With PBEsol, we obtain for neutral H in an interstitial position (Hᵢ) in tetragonal Ni₃Al₅ [P4/mmm] (aluminum-rich, 32 atoms/cell) an E_f of 0.72 eV.

Calculations on a nanosheet of tetragonal cadmium(II) chloride [P4̄m2] (1-layer slab) with PBEsol+D3(BJ) yield an ionization potential (IP) of 7.69 eV.

Calculations on A15 triniobium aluminide with r2SCAN+rVV10 yield a density of states within about 0.4 eV of the Fermi energy of 1.227 states/eV per atom.

Measurements on WMoS2Se2 (alloy, P63/mmc) find an optical gap of 1.74 eV (nanostructure, UV-Vis absorbance). Calculations on a neutral S-on-Se antisite (site 4 of 4) in WMoS2Se2 [P1] (24-atom cell) with PBE0@PBE yield a calculated widest band gap in the vicinity of the Fermi level of 1.978 eV and a calculated energy gap between occupied and unoccupied states of 1.978 eV.

With PBE, we obtain for tetragonal BaPbHfSnO₆ [I4̄] a density of 8.556 g/cm3, a mean nearest-neighbor separation of 2.221 Å, a unit-cell parameter a of 5.855 Å, a c-axis length of 8.352 Å, a mean bond length at the Hf site for 6-fold coordination of 2.088 Å and a mean bond length at the Sn site for 6-fold coordination of 2.089 Å.

Calculations on the (11-20) surface of Al2CO [R3m] (8.1 Å film) with PBE yield a calculated direct gap Eg,dir of 0.226 eV.

With PBE, we obtain for a hexagonal titanium(0001) slab [P6/mmm] (10.4 Å slab) a mean nearest-neighbor separation of 2.706 Å, a distance between the top and bottom atomic planes of the slab of 8.178 Å and a minimum interatomic distance of 2.640 Å.

With PET-OMat-S (machine-learned potential), we obtain for cubic Ta₆SnPb [Pm3̄] (remark: doubtful: the cell is unstable against strain in DFT) a shear modulus (VRH average) of 38.80 GPa and a Young's modulus (Voigt–Reuss–Hill average) of 108.1 GPa.

Calculations on monoclinic TaNb₂W₃C₅ [Cm] with LDA (remark: doubtful: it includes the strain energy of another functional's geometry) yield a heat of formation of -0.31 eV atom⁻¹.

Calculations on a tetragonal K₂HgO₂(100) slab [I4/mmm] (7.8 Å slab) with HSE06@PBE yield an EA of 1.35 eV.

Calculations on a neutral Si-on-Zn antisite (SiZn) in rhombohedral zinc silicon nitride [R3̄m] (28 atoms per supercell) with PBEsol yield an average outward breathing displacement of the defect's nearest neighbours of 0.010 Å and a largest displacement of a host atom of 0.068 Å.

Calculations on the (100) surface of IrPdGe [P4/nmm] (5.7 Å film) with PBEsol yield a vacuum work function of 4.97 eV.

With MACE-MPA-0 (machine-learned potential), we obtain for rhombohedral iron palladium [R3̄m] a heat of formation of 0.01 eV atom⁻¹.

Calculations on a neutral Zn-on-Li antisite in LiZn3 [P63/mmc] (24-atom cell) with r²SCAN (remark: doubtful) yield a density of states within about 0.4 eV of the Fermi energy of 0.197 states/eV per atom.

With vdW-DF2, we obtain for a nanosheet of tungstenite (tungsten disulphide) [P6₃/mmc] (2-layer slab) a cleavage energy Ecl of 0.33 J m-2.

With r²SCAN, we obtain for a trigonal ordered Mg₀.₅Zn₀.₅S₀.₅Se₀.₅(112̄0) slab [P3m1] (10.0 Å slab) a calculated E_gap of 3.06 eV.